Formula & Space group & System & Functional & Result & lab value \\
\hline
Bi3Se4 & R-3m, rhombohedral & ultrathin sheet, 2L & PBE+D3(BJ) & mean NN distance 2.906 Å; thickness between the outermost atoms 22.44 Å; avg. interlayer spacing 12.45 Å & - \\
AlBAs2 & C2/m & (110) surface, 7.0 Å film & DFT (LDA) & electronic DOS in a window of about ±0.2 eV centered on the Fermi energy 0.199 states/eV per atom & - \\
Ti3Ni3GeSi2 & P-6 & - & MACE-MPA-0 (machine-learned potential) & volume per atom 13.4 Å³/atom & - \\
ordered Ga0.5Al0.5N(010) surface & Cm, monoclinic & film thickness 4.8 Å & DFT-PBE & mean NN distance 1.853 Å; slab thickness d between the centres of the outermost atoms 3.265 Å; minimum atomic pair distance r_min 1.798 Å & - \\
t-hafnium dioxide & - & - & PET-MAD-S 1.6 (machine-learned potential) & volume per atom 11.1 Å³/atom & HfO2 (P21/c): volume 11.53 Å³/atom (diffraction) \\
ordered Cd0.5Zn0.5 & - & (11-20) slab, around 9 Å in thickness & DFT-PBE & cell length a 4.865 Å; b lattice parameter 5.196 Å; mean NN distance 2.734 Å; thickness between the outermost atoms 7.816 Å & - \\
B1 indium(III) nitride & - & indium-site tungsten, 1 of 16 replaced & PET-MAD-S 1.6 (machine-learned potential) & substitution energy 0.40 eV & - \\
B3PAsSb & P3m1 & (11-20) surface, 5.1 Å film & DFT (LDA) & γ_surf 1.57 J m⁻² & - \\
GaAl4As4Sb(11-20) surface & R3m, rhombohedral & film thickness 8.3 Å & PET-MAD-S 1.6 (machine-learned potential) & γ_surf 0.72 J m⁻² & - \\
hexagonal cadmium(II) telluride(10-10) surface & - & film thickness 7.9 Å & r2SCAN+D4 & computed energy band gap 1.80 eV & CdTe (P63mc): band gap 1.47 eV (film, UV-Vis absorption) \\
Co2Ni(0001) surface & P-3m1, trigonal & film thickness 12.0 Å & DFT (LDA) & computed energy band gap 0.00 eV & - \\
ordered ZnS0.2Se0.8(11-20) surface & R3m, rhombohedral & film thickness 6.0 Å & DFT-PBE & computed direct band gap 1.997 eV & ZnS0.2Se0.8 (P63mc): band gap 2.84 eV (nanostructure, UV-vis absorption edge) \\